Computed values

According to TASK, ZnHg2Cd3Se6 (space group P3m1, #156) has a calculated lowest direct band-gap energy E_dir of 0.938 eV.
At the DFT (PBEsol) level, AgAlKFrCl6 (space group F-43m, #216) shows a calculated lowest direct band-gap energy E_dir of 2.052 eV.
At the DFT (PBEsol) level, Y3BiO7 (space group Cmcm) shows a calculated lowest direct band-gap energy E_dir of 1.576 eV.
At the HSE06+D3 level, C8H4N2 (space group P21/c) (at 1 GPa) shows a calculated lowest direct band-gap energy E_dir of 4.147 eV.
According to HISS, AlGaP2Te4Se4 (space group P1) (-0.5% uniaxial strain along [100]) has a calculated lowest direct band-gap energy E_dir of 1.737 eV.
At the DFT (LDA) level, YMoN3 (space group Ama2) shows a calculated lowest direct band-gap energy E_dir of 1.245 eV.
At the rVV10 level, C5Cl3MnO5Sn (space group P21/c, #14) (biaxially strained by -1% in the (001) plane) shows a calculated lowest direct band-gap energy E_dir of 3.083 eV.
At the HSE06+D3 level, MgGeO3 (magnesium metagermanate) (space group P21/m, #11) (at 4 GPa) shows a calculated lowest direct band-gap energy E_dir of 5.354 eV. In the lab, MgGeO3 (Pbca) at ambient pressure shows an optical gap of 5.68 eV (polycrystal, 295 K, diffuse reflectance).
According to DFT (PBEsol), Al5N3As2 (space group C2, #5) has a calculated lowest direct band-gap energy E_dir of 1.081 eV.
At the DD-RSH-CAM level, akimotoite (magnesium metasilicate) (space group R-3, #148) (-4.5% uniaxial strain parallel to [1-100]) shows a calculated lowest direct band-gap energy E_dir of 10.43 eV. Measurements on unstrained MgSiO3 (enstatite, Pbca) find a band gap of 8.8 eV (300 K, normal-incidence specular reflectance).
At the r2SCAN+rVV10 level, C3H3BrN2S3 (space group P21/m, #11) shows a calculated lowest direct band-gap energy E_dir of 1.704 eV.
At the M11-L level, VYSrBaO6 (space group I-4, #82) shows a calculated lowest direct band-gap energy E_dir of 1.872 eV.
At the hybrid DFT (HSE06) level, BiF3 (bismuth(III) fluoride) (space group P63/mmc, #194) (at 7.5 GPa) shows a calculated lowest direct band-gap energy E_dir of 7.007 eV and a median photon energy hν for optical transitions of 9.867 eV.
At the r2SCAN+D3(BJ) level, C4H6N4O3S2 (space group P-1, #2) (biaxially strained by -1.5% in the (100) plane) shows a calculated lowest direct band-gap energy E_dir of 3.658 eV.
At the hybrid DFT (HSE06) level, CsH (caesium hydride) (space group Pm-3m, #221) (biaxially strained by +2% in the (111) plane) shows a calculated lowest direct band-gap energy E_dir of 3.560 eV. In the lab, CsH (Fm-3m) shows a band gap of 4.4 eV (at zero pressure).
At the HSE12s level, Pb4SSe2Te (space group I-42m, #121) shows a calculated lowest direct band-gap energy E_dir of 0.992 eV.